Zn3MgO4 in Pm / r²SCAN / directionally averaged hole effective mass (harmonic mean) 0.780 m₀
vanadium hemicarbide (V2C) in P-3m1 / MACE-MPA-0 (machine-learned potential) / V/N 10.9 Å³/atom; vs expt.: V2C (Pbcn): volume = 10.99 Å³/atom (diffraction)